Simulation summary

- Ru2Br3I3 (space group Amm2, #38): PBE+D3(BJ) average volume per atom 28.6 Å^3/atom
- Ni4GeSi3 (space group Pm), at 8 GPa: PET-OMat-S (machine-learned potential) average volume per atom 11.9 Å^3/atom
- Li2Co3Ni3C2 (space group P-4m2, #115): GGA-PBEsol average volume per atom 10.0 Å^3/atom
- TiNb4VN6 (space group P3m1, #156): MACE-MPA-0 (machine-learned potential) average volume per atom 10.4 Å^3/atom
- Cd5S3Se2 (space group R3m, #160), under biaxial strain of +2% in the (0001) plane: r²SCAN average volume per atom 27.3 Å^3/atom
- AlGa3N4 (space group Pm): GFN1-xTB (tight binding) average volume per atom 12.8 Å^3/atom
- HfSnO4 (space group Pnc2, #30): GGA-PBEsol average volume per atom 12.0 Å^3/atom
- ScInN2 (space group P3m1, #156): GGA-PBE average volume per atom 15.5 Å^3/atom
- Li2CdSnSi2 (space group R3m, #160): MACE-MPA-0 (machine-learned potential) average volume per atom 20.4 Å^3/atom
- YCd2 (space group P6/mmm, #191), under biaxial strain of +3% in the (11-20) plane: GGA-PBE average volume per atom 25.6 Å^3/atom [measured: unstrained YCd2 (P-3m1): volume 24.09 Å³/atom (diffraction)]
- Na3As-type rubidium arsenide: PBE+D4 average volume per atom 44.9 Å^3/atom
- TiWAl (space group P-6m2, #187): GGA-PBE average volume per atom 16.0 Å^3/atom
- NbTiSe3Te (space group P3m1, #156), under biaxial strain of -0.75% in the (0001) plane: rev-vdW-DF2 average volume per atom 22.4 Å^3/atom
- Sn3SiC2 (space group P3m1, #156), under 3 GPa pressure: AM05 average volume per atom 17.8 Å^3/atom
- CaMn3Ni4O12 (space group Im-3, #204): PBE+U average volume per atom 10.0 Å^3/atom
- AuScO3 (space group C2/c, #15): GGA-PBE average volume per atom 13.4 Å^3/atom